Calculated properties

| Compound | Symmetry | System | expt. | Functional | Remark | Result |
|---|---|---|---|---|---|---|
| tetragonal Mg4MnSTe4 | I-4, #82 | (100)-oriented surface, film 9.8 angstroms in thickness | - | PET-OMat-S+D3(BJ) (machine-learned potential) | - | surface energy γ 0.72 J m⁻² |
| orthorhombic BiNbO4 | Cmc2_1, #36 | (110)-oriented surface, film 11.3 angstroms in thickness | - | SevenNet-0 (machine-learned potential) | - | surface energy γ 0.41 J m⁻² |
| K3ReH6 | Fm-3m | - | - | r²SCAN | - | cell parameter a 8.531 Å |
| trigonal TiSi7C8 | P3m1, #156 | N replacing C (N_C) (site 4 of 8), 12.5% N substitution | - | LDA | - | computed largest eigenvalue gap in the neighborhood of the Fermi level 0.324 eV; computed ε(lowest unoccupied) − ε(highest occupied) 0.000 eV |
| TiO2-II | - | Te replacing Ti (Te_Ti), 1-in-8 replacement | TiO2 (Pbcn): band gap 3.18 eV (powder, nanostructure, valence-loss EELS and UV-VIS diffuse reflectance) | HSE06 | - | computed largest eigenvalue gap in the neighborhood of the Fermi level 2.346 eV; computed ε(lowest unoccupied) − ε(highest occupied) 2.346 eV |
| TiNi2Al5 | - | (100) slab, thickness ≈ 8 Å, indices referred to the ordered cell, Pt substituted for the outermost Al | - | OFR2 | - | density of states N(E) averaged over approximately E_F ± 0.2 eV 0.779 states/eV per atom |
| CdC4N2H4Cl2 | C2/m | Te substituting for Cl, 1 in 4 | - | PBEsol+SOC | doubtful: the moment doesn't fit the electron count, so bands are partly filled on this k-mesh | total magnetic moment per cell 0.699 μB; largest local spin magnetic moment μ_spin 0.335 μB; largest orbital moment magnitude on any atom 0.041 μB |
| tetragonal TiTe | P4/nmm, #129 | free-standing 2D crystal, 1L nanosheet | - | LDA | - | density of states N(E) averaged over approximately E_F ± 0.2 eV 0.984 states/eV per atom |
| cubic CaPd7 | Fm-3m, #225 | - | - | PBEsol | - | density of states N(E) averaged over approximately E_F ± 0.4 eV 1.158 states/eV per atom |
| hexagonal BaMg3 | P6_3/mmc, #194 | (10-11)-oriented surface, film 8.2 angstroms in thickness | - | PBEsol | - | work function φ 3.00 eV |
| rock-salt GaTe | - | - | - | r²SCAN | - | cell parameter a 5.868 Å |
| orthorhombic Cs2Ag2HfSe4 | C222, #21 | neutral vacant Hf site (Va_Hf), supercell size: 36 atoms, reference: pure elements | - | HSE06 | doubtful: it includes the strain energy of another functional's geometry | ΔE_f 7.31 eV |
| Hf2Zr2TiSe10 | Cm | - | - | rVV10 | - | E_f -1.24 eV/atom |
| Ba2VO4 | I4/mmm | (001) surface, 6.6 Å film | - | PBEsol | - | work function φ 1.15 eV |
| orthorhombic Ca2MgPAs | Cmc2_1, #36 | - | - | TASK | - | electron effective mass 0.41 m₀ |
| hexagonal Sc2ZnAl3 | P6_3/mmc, #194 | Cu replacing Zn (Cu_Zn), 1-in-6 replacement | - | r²SCAN | - | energy of substitution -0.11 eV |
| ReO3-type AlF3 | - | Ge replacing Al (Ge_Al), 1-in-16 replacement | - | HSE06 | - | energy of substitution 7.72 eV |
| YNi2In | P63/mmc | - | - | rMS-RPBEl | - | density of states N(E) averaged over approximately E_F ± 0.2 eV 0.693 states/eV per atom |
| tetragonal LaCoAs2 | P4/nmm, #129 | - | - | r²SCAN | - | net magnetic moment μ 0.19 μ_B/atom |
| tetragonal CuGeP2 | I-42d, #122 | (110)-oriented surface, film 7.5 angstroms in thickness | - | BEEF-vdW | - | density of states N(E) averaged over approximately E_F ± 0.2 eV 0.358 states/eV per atom |
| tetragonal La2Pt3AuAl4 | P-4m2, #115 | neutral La self-interstitial (La_i), supercell size: 40 atoms, reference: pure elements | - | HSE06 | doubtful: it includes the strain energy of another functional's geometry | ΔE_f 1.57 eV |
| MgCdHgTe3 | Cm | (010) surface, 6.9 Å film | - | LDA | - | EA 4.04 eV |
| In2Al3N5 | I-4m2 | O substituting for N (site 3 of 3), 1 in 25 | - | HSE06 | - | computed largest eigenvalue gap in the neighborhood of the Fermi level 2.231 eV; computed ε(lowest unoccupied) − ε(highest occupied) 0.000 eV |
| 4H-AgI | - | free-standing 2D crystal, 1L nanosheet | - | HISS | - | EA 3.19 eV |
| orthorhombic W5Ag3 | Immm, #71 | (100)-oriented surface, film 6.7 angstroms in thickness | - | HSE06 | - | computed band gap 0.00 eV |
| Cu3NbS2Te2 | Cmm2 | Cl substituting for Te, 1 in 8 | - | HSE06 | - | computed ε(lowest unoccupied) − ε(highest occupied) 0.962 eV; total magnetic moment per cell 1 μB; largest local spin magnetic moment μ_spin 0.683 μB |
| SnC5Si2 | I-4 | - | - | SevenNet-0 (machine-learned potential) | - | Debye temperature from elastic wave velocities 799.7 K |
| rhombohedral GaAl3P3Bi | R3m, #160 | - | - | vdW-DF2 | - | C44 34.35 GPa; Poisson's ratio (Hill) 0.224; longitudinal wave velocity of the polycrystalline aggregate 5.294 km/s; shear sound speed (polycrystalline) 3.157 km/s; Debye temperature from elastic wave velocities 356.8 K |
| tetragonal ScMnFe2C | P4/mmm, #123 | - | - | r²SCAN | - | computed band gap 0.00 eV |
| tetragonal Ta4IrCo | P4/mcc, #124 | - | - | PBEsol | - | density of states N(E) averaged over approximately E_F ± 0.4 eV 0.867 states/eV per atom; Hill-averaged shear modulus G_H 84.51 GPa; VRH Young's modulus 227.7 GPa; C11 370.6 GPa; C12 209.8 GPa; C13 161.5 GPa |
| tetragonal VCr2Mn3 | P4/mmm, #123 | - | - | PBEsol | - | density of states N(E) averaged over approximately E_F ± 0.2 eV 1.327 states/eV per atom; Hill-averaged shear modulus G_H 120.0 GPa; VRH Young's modulus 315.7 GPa; C11 463.8 GPa; C12 196.1 GPa; C13 194.4 GPa |
| 1T-SnSe2 | - | W replacing Sn (W_Sn), 1-in-9 replacement | - | r2SCAN+rVV10 | - | cell parameter a 3.832 Å; cell parameter along the c axis 6.157 Å; average bond length at the dopant site (6 nearest neighbors) 2.545 Å; relative change in mean atomic volume -1.072 % |